Calculated properties

Within DFT (PBEsol), A15 IrMo₃ is found to have a cell volume per atom of 15 Å³ per atom.
quartz (silicon(IV) oxide) (No. 154) was studied in AM05, where its cell volume per atom equals 12 Å³ per atom. When it is measured, the volume is 12.55 Å³/atom (diffraction).
MoTl₆ (No. 225) was studied in DFT (PBEsol), where its cell volume per atom equals 26 Å³ per atom.
Within DFT (PBEsol), ScCdInO4 (R3m) (at 7.5 GPa) is found to have a cell volume per atom of 13 Å³ per atom.